Calculated properties

| Crystal | Space group | Case | Theory | Remark | Result | experiment |
|---|---|---|---|---|---|---|
| Na2WO4 | Fd-3m | - | r2SCAN | - | mean atomic volume 13.4 Å^3/atom | volume 13.59 Å³/atom (298 K, diffraction) |
| Sc4ZrN4 | I4/m | - | r2SCAN | - | ΔHf -1.91 eV/atom | - |
| BaCa3ZnTe5 | Cm | - | PET-OMAD-S+D3(BJ) (machine-learned potential) | - | lowest zone-center optical phonon frequency (negative if imaginary) 25.18 cm^-1 | - |
| baddeleyite-type NbNO | P21/c | - | PBEsol | - | G_Hill 124.4 GPa; Young's modulus E in the Hill approximation 323.0 GPa; VRH Poisson's ratio 0.298; polycrystalline P-wave velocity 8.188 km/s; S-wave velocity of the polycrystalline material 4.390 km/s | - |
| Rb2KTlCl4 | P2/m | - | PBEsol | - | ΔHf -1.73 eV/atom | - |
| WV2C2 | R-3m | - | r2SCAN | - | density of electronic states g(E) within roughly 0.2 eV on either side of the Fermi level 0.710 states/eV per atom | - |
| chalcopyrite CuGaS2 | - | - | r2SCAN | - | ΔHf -0.72 eV/atom | - |
| ordered In0.5Al0.5P | I-42d | -3% biaxial strain in the (001) plane | GFN1-xTB (tight binding) | - | lowest zone-center optical phonon frequency (negative if imaginary) 65.28 cm^-1 | - |
| V5TaIr2 | P-4m2 | - | SevenNet-l3i5 (machine-learned potential) | - | G_Hill 46.88 GPa; Young's modulus E in the Hill approximation 132.0 GPa; c11 314.2 GPa; c12 234.9 GPa; c13 184.5 GPa; c33 314.2 GPa | - |
| RbHgF | P4/nmm | - | r2SCAN | doubtful | orientationally averaged effective hole mass (harmonic average) 0.957 mₑ | - |
| TaZr2S5Se | P3m1 | - | rVV10 | - | mean atomic volume 22.3 Å^3/atom | - |
| TaTi2Ru3 | P4/mmm | - | r2SCAN | - | ΔHf -0.70 eV/atom | - |